Formula & Space group & System & Theory & Volume [Å³ per atom] & observed \\
\hline
NbP & I41md & - & LDA & 15.3 & - \\
PbHgS2 & P3m1 & - & PBEsol & 29.6 & - \\
RbSr$_3$AsSe$_2$ & P4/mmm, No. 123 & - & PBEsol & 35.7 & - \\
Ga$_4$N$_3$As & P3m1, No. 156 & - & SCAN & 14.0 & - \\
AlBP$_2$ & P3m1, No. 156 & - & PBE+D3 & 15.9 & - \\
wurtzite LiBr & - & - & PBEsol & 24.5 & LiBr (Fm-3m): volume = 20.81 Å³/atom (diffraction) \\
In$_2$Ga$_2$AlP$_5$ & Cm, No. 8 & (010) in-plane biaxial strain of -2% & PET-OMat-S (machine-learned potential) & 22.3 & - \\
β-quartz SiO$_2$ & - & uniaxial [1$\bar{1}$00] strain of -0.75% & PET-OMAD-S (machine-learned potential) & 13.8 & unstrained SiO2 (P6222): volume = 13.23 Å³/atom (diffraction) \\
MgB & P6$_3$/mmc, No. 194 & - & optB88-vdW & 13.3 & - \\
Au4PbGeP4 & Amm2 & +1.5% biaxial strain in the (010) plane & PET-OMat-S (machine-learned potential) & 21.4 & - \\
Sr3Hf2ZrO9 & P4/mmm & +1.5% biaxial strain in the (001) plane & SevenNet-l3i5 (machine-learned potential) & 14.7 & - \\
1T-SnSe$_2$ & P$\bar{3}$m1, No. 164 & uniaxial [11$\bar{2}$0] strain of +2.25% & LDA & 24.6 & unstrained SnSe2 (P-3m1): volume = 25.74 Å³/atom (diffraction) \\
Sr2RuTiO6 & I4/m & - & PBEsol & 11.8 & - \\
CuAl$_4$ & Ccce, No. 68 & - & MACE-MPA-0 (machine-learned potential) & 17.0 & - \\
GaAlN$_2$ & P3m1, No. 156 & - & PBE & 11.2 & - \\
Cr$_3$RuAs$_4$ & P2/m, No. 10 & - & PBEsol & 15.5 & - \\